First-principles data

With HSE06, we obtain for YNi4In (F-43m) a density of states N(E) averaged over approximately EF ± 0.2 eV of 0.494 states/eV per atom, an arithmetic mean of the Voigt and Reuss shear moduli of 53.18 GPa, a modulus of elasticity (Hill average) of 141.7 GPa, a c11 of 197.8 GPa, a c12 of 112.2 GPa and a c44 of 61.49 GPa.

With r2SCAN+SOC, we obtain for tetragonal BaRhSnGe₂ (I4mm, #107) a density of states N(E) averaged over approximately EF ± 0.2 eV of 0.352 states/eV per atom.

With GGA-PBEsol, we obtain for Cu2Ni3Sn2 (R-3m) (on the lattice of Au2Ni3Sn2) a density of states N(E) averaged over approximately EF ± 0.2 eV of 0.524 states/eV per atom.

With SG4, we obtain for Ti2InO (P63/mmc) a density of states N(E) averaged over approximately EF ± 0.2 eV of 0.776 states/eV per atom.

Calculations on orthorhombic TaVC₂ (Pmmn, #59) with AM05 yield a density of states N(E) averaged over approximately EF ± 0.2 eV of 0.458 states/eV per atom.

With r2SCAN+rVV10, we obtain for TaVIr2 (I-4m2) (on the lattice of TaCoIr2) a density of states N(E) averaged over approximately EF ± 0.2 eV of 0.780 states/eV per atom and an average vF of 3.554 10⁵ m/s.

With MS1, we obtain for SrTiPd2Al (I-4m2) a density of states N(E) averaged over approximately EF ± 0.2 eV of 1.109 states/eV per atom.

Calculations on orthorhombic NiAu₂CuSn₂ (Immm, #71) with vdW-DF yield a density of states N(E) averaged over approximately EF ± 0.2 eV of 0.498 states/eV per atom.

With r²SCAN, we obtain for hexagonal LaAlSi (P-6m2, #187) a density of states N(E) averaged over approximately EF ± 0.2 eV of 0.232 states/eV per atom.

Calculations on Heusler ScCu2In (Fm-3m) (+2% biaxial strain in the (001) plane, other dimensions held) with WC yield a density of states N(E) averaged over approximately EF ± 0.2 eV of 0.393 states/eV per atom and an average vF of 5.842 10⁵ m/s.

With WC, we obtain for orthorhombic VMoIrAu (Pmmm, #47) a density of states N(E) averaged over approximately EF ± 0.2 eV of 0.739 states/eV per atom and an average vF of 3.734 10⁵ m/s.

With r²SCAN, we obtain for tetragonal HfTiLi (P4/nmm, #129) a density of states N(E) averaged over approximately EF ± 0.2 eV of 0.841 states/eV per atom.

Calculations on MgLaCuGa2 (I-4m2) with r²SCAN yield a density of states N(E) averaged over approximately EF ± 0.2 eV of 0.432 states/eV per atom, a directionally averaged bare plasma frequency of 5.004 eV, a ħω_p,ab of 4.689 eV, an intraband plasma energy for polarisation parallel to the c axis of 5.582 eV, a product of resistivity and electron mean free path, averaged over directions of 14.31 10⁻¹⁶ Ω m² and a basal-plane ρλ of 16.21 10⁻¹⁶ Ω m².

Calculations on tetragonal SrAlPt₂Sn (I-4m2, #119) with HSE06 yield a density of states N(E) averaged over approximately EF ± 0.2 eV of 0.414 states/eV per atom.

Calculations on tetragonal TiRh₂Ga (I4/mmm, #139) with HSE06 yield a density of states N(E) averaged over approximately EF ± 0.2 eV of 0.222 states/eV per atom, an average vF of 7.559 10⁵ m/s, an arithmetic mean of the Voigt and Reuss shear moduli of 104.8 GPa, a modulus of elasticity (Hill average) of 271.9 GPa, a c11 of 328.2 GPa and a c12 of 164.5 GPa.

With HSE06, we obtain for monoclinic MoTiSiGe₃ (C2, #5) ((010) in-plane biaxial strain of -1.5%) a density of states N(E) averaged over approximately EF ± 0.2 eV of 0.196 states/eV per atom and an average in-plane stress (tensile positive) of -6.240 GPa.

With HISS, we obtain for tetragonal Zr₂AgGa (P4/mmm, #123) a density of states N(E) averaged over approximately EF ± 0.2 eV of 0.721 states/eV per atom and an average vF of 4.231 10⁵ m/s.

With r2SCAN+D3(BJ)-ATM, we obtain for body-centered cubic Na ((111) in-plane biaxial strain of -1.5%) a density of states N(E) averaged over approximately EF ± 0.2 eV of 0.430 states/eV per atom, an average vF of 11.32 10⁵ m/s, a directionally averaged bare plasma frequency of 6.260 eV, a ħω_p,ab of 6.264 eV, an intraband plasma energy for polarisation parallel to the c axis of 6.250 eV and a product of resistivity and electron mean free path, averaged over directions of 13.79 10⁻¹⁶ Ω m². In experiments on unstrained Na (Im-3m), the plasma energy is 5.7 eV (Drude fit to optical data) and the plasma energy is 5.7 eV (by fitting optical data).

Calculations on cubic PtGaGe (F-43m, #216) (constrained to the CoGaGe lattice) with LDA yield a density of states N(E) averaged over approximately EF ± 0.2 eV of 0.283 states/eV per atom and an average vF of 10.20 10⁵ m/s.

With rVV10, we obtain for trigonal TaPt₂S₃Se₃ (P3m1, #156) (uniaxially strained by -0.8% along [1-100]) a density of states N(E) averaged over approximately EF ± 0.2 eV of 0.277 states/eV per atom, a strain-induced change in total energy of 0.469 meV atom⁻¹ and a uniaxial normal stress (compression negative) of -0.914 GPa.

Calculations on trigonal BaPdBiO₆ (P312, #149) (constrained to the BaPdSbO₆ lattice) with r2SCAN+rVV10 yield a density of states N(E) averaged over approximately EF ± 0.2 eV of 0.944 states/eV per atom.

With HSE06+D3(BJ), we obtain for rhombohedral Ca₂LaP₂ (R-3m, #166) a density of states N(E) averaged over approximately EF ± 0.2 eV of 0.224 states/eV per atom.

With GGA-PBEsol, we obtain for tetragonal ZrNbZn₆ (P4/mmm, #123) a density of states N(E) averaged over approximately EF ± 0.2 eV of 0.513 states/eV per atom, an arithmetic mean of the Voigt and Reuss shear moduli of 63.94 GPa, a modulus of elasticity (Hill average) of 163.5 GPa, a c11 of 175.4 GPa, a c12 of 99.06 GPa and a c13 of 95.04 GPa.

Calculations on tetragonal YScCdAg (P4mm, #99) with SCAN+rVV10 yield a density of states N(E) averaged over approximately EF ± 0.2 eV of 0.657 states/eV per atom and an average vF of 4.301 10⁵ m/s.

Calculations on tetragonal ZrVGa (I4/mmm, #139) with r2SCAN+SOC yield a density of states N(E) averaged over approximately EF ± 0.2 eV of 0.915 states/eV per atom.

Calculations on tetragonal MgAuZn₂Se₄ (I-42m, #121) with LDA yield a density of states N(E) averaged over approximately EF ± 0.2 eV of 0.595 states/eV per atom.

Calculations on rhombohedral Ni₃Se₂ (R32, #155) with r²SCAN yield a density of states N(E) averaged over approximately EF ± 0.2 eV of 0.419 states/eV per atom, a directionally averaged bare plasma frequency of 3.293 eV, a ħω_p,ab of 3.295 eV, an intraband plasma energy for polarisation parallel to the c axis of 3.289 eV, a product of resistivity and electron mean free path, averaged over directions of 18.14 10⁻¹⁶ Ω m² and a basal-plane ρλ of 18.08 10⁻¹⁶ Ω m².

Calculations on tetragonal HfNbTi₂N₄ (I4/mmm, #139) with HSE06 yield a density of states N(E) averaged over approximately EF ± 0.2 eV of 0.355 states/eV per atom.

With r²SCAN, we obtain for rhombohedral Rh (R-3m, #166) a density of states N(E) averaged over approximately EF ± 0.2 eV of 1.474 states/eV per atom and an average vF of 4.116 10⁵ m/s.

Calculations on tetragonal CaAg₂Ge₂ (I4/mmm, #139) with HISS yield a density of states N(E) averaged over approximately EF ± 0.2 eV of 0.245 states/eV per atom.

Calculations on orthorhombic Ta₃Ru (Immm, #71) with r²SCAN yield a density of states N(E) averaged over approximately EF ± 0.2 eV of 0.489 states/eV per atom and an average vF of 5.339 10⁵ m/s.

Calculations on orthorhombic ordered Ta₀.₅Nb₀.₅N (Pmm2, #25) with HSE12s yield a density of states N(E) averaged over approximately EF ± 0.2 eV of 0.024 states/eV per atom.